ordered Ga<sub>0.8</sub>Al<sub>0.2</sub>As in I-4; the study of doping limits (r2SCAN+rVV10, against HSE06's band edges); n-type doping limit below the conduction-band bottom: -0.05 eV; p-type doping limit above the valence-band top: -0.65 eV
Si: silicon with 3 N added and 1 Si removed, in charge state +1, structure 58a7dc; our DFT code (PBEsol); energy from the start: -1.42 eV
NbC/HfO<sub>2</sub> (2.2 nm)/SiO<sub>2</sub> (0.4 nm) gate stack with 1 Al in the cap plane, 3 vacancies in the oxygen plane, 4 vacancies in the contact plane and 2 N in the second plane; PBEsol rigid separation; work of separation: 8.52 J/m²
Pr4O4Se3 in Amm2; DFT-HSE06; volume: 21 Å³ per atom; vs observed: volume = 20.11 Å³/atom (293 K, diffraction)
AgTi2TaS6 in P-31m, (0001) surface; r2SCAN+rVV10; work function: 4.0 eV
CuPt<sub>2</sub>S<sub>4</sub>(111) in Fd-3m; DFT-r2SCAN; surface energy: 0.5 J/m²
PaUAs<sub>4</sub> in P2<sub>1</sub>/m; DFT-r2SCAN; largest atomic moment: 1.97 μB; magnetisation: 0.00 T; size of the spin polarisation at Fermi level: 0.0 %; lead of parallel spins over the best other order: -18 meV per magnetic atom
Zn<sub>3</sub>(BO<sub>3</sub>)<sub>2</sub> (zinc orthoborate) in Pnnm; DFT-r2SCAN; binding energy of a hydrogen-like donor: 56.95 meV; orbital radius of a hydrogen-like donor: 11.0 Å; static permittivity that screens a point charge: 11.5
Ba3La3Rh11 in P3m1; DFT-PBE; volume: 21 Å³ per atom
La<sub>4</sub>Lu(101) in I4/m; r2SCAN+rVV10; surface energy: 1.1 J/m²
CsInSiF6 in F-43m; DFT-HSE06; calculated least direct gap: 6.15 eV
Al-doped Ge (10^18.5 cm⁻³) grown at 1100 °C; VASP (PBEsol); log10 of the holes per cm³: 18.89; acceptor level: 0.00692 eV; supersaturation: -1.20 eV
K<sub>2</sub>ZnH<sub>4</sub> (potassium tetrahydridozincate) in P2<sub>1</sub>/m; r2SCAN+rVV10; volume: 17 Å³ per atom
HfTe<sub>3</sub> (hafnium tritelluride) in P2<sub>1</sub>/m; rev-vdW-DF2; formation energy: -0.6 eV per atom
layered perovskite NaYTiO<sub>4</sub> in P-42<sub>1</sub>m; r2SCAN+rVV10; formation energy: -3.3 eV per atom
LaYAl<sub>2</sub>O<sub>6</sub> in Pmc2<sub>1</sub>; DFT-r2SCAN; depth of the self-trapped hole's level: 1.69 eV; hole self-trapping energy: 0.51 eV
EuZn<sub>2</sub>P<sub>2</sub> in P-3m1; DFT-r2SCAN; share of the equilibrium shape on {0001}: 16 %
Cs<sub>3</sub>B<sub>2</sub>I<sub>9</sub> in P-3m1; r2SCAN+rVV10; formation energy: -0.6 eV per atom
GaAs–AlAs alloy (25% AlAs) doped with Be to 10^18.6 cm⁻³, grown at 850 °C, anion share 0.65 and a hydrogen partial pressure of 10^−1 bar, with a post-growth anneal at 400 °C; VASP (PBEsol with hybrid band edges); log10 of the holes per cm³: 18.53; acceptor level: 0.0324 eV; supersaturation: -0.623 eV
Sn displaced from its lattice site in AlP at +1.5% strain; VASP (LDA); least electron energy that displaces: 490 keV; energy of the Frenkel pair: 7.27 eV; barrier against return: 0.374 eV; pair's relaxation volume: 0.868 Å³
Ca3Mg4Si4 in Immm; DFT (LDA); density: 2.40 g/cm³; states at Fermi level: 0.14 per eV per atom
Hf<sub>2</sub>Pd(001) in I4/mmm, different surface termination; DFT-PBE; surface energy: 1.7 J/m²
corundum-type In2O3 in R-3c; DFT-r2SCAN; magnetic moment: 0.0 μB per atom
Tl2CaO4 in Fd-3m; DFT-r2SCAN; density: 7.77 g/cm³; energy above competing phases: 21 meV/atom; cohesive energy: 3.99 eV/atom
Ru(0001) at 300 °C and 100 Pa; VASP (RPBE) (remark: counted from water less hydrogen); energy of adsorbed O: -0.21 eV
sodium-doped SnSe with a dopant concentration of 10^18.56 cm⁻³, grown at 300 °C and anion share 1; VASP (PBEsol with hybrid band edges) (remark: in holes, at the solubility limit); log10 of the doping limit per cm³: 19.42
Zr<sub>3</sub>Mo<sub>2</sub>Ga<sub>4</sub> in P6<sub>3</sub>/mcm; DFT-r2SCAN; formation energy: -0.5 eV per atom
Mg(HSeO<sub>3</sub>)<sub>2</sub> (magnesium hydrogen selenite) in P2<sub>1</sub>/c; a hybrid's calculation of manganese's light (HSE06 ΔSCF on r2SCAN+U's structure, scaled to measurement); energy of Mn²⁺'s emission: 1.59 eV
NpPd5Al2 in I4/mmm; DFT-r2SCAN; formation energy: -0.9 eV per atom
IrGaSn in P4/nmm; DFT-r2SCAN; formation energy: -0.3 eV per atom
junction with 3 atomic layers of ZnS sandwiched between Pt and Si(110); our DFT code (PBE); electron barrier: 0.863 eV; log10 of the density of mid-gap states: 13.07 per eV and cm²; work of separation: 0.930 J/m²
Ca<sub>2</sub>Sb(001) in I4/mmm; DFT-PBE; surface energy: 0.5 J/m²